[HSE06] B2 RbH: calculated VBM–CBM gap = 3.32 eV [lab value: RbH (Fm-3m): band gap = 4.91 eV (powder, optical transmission)]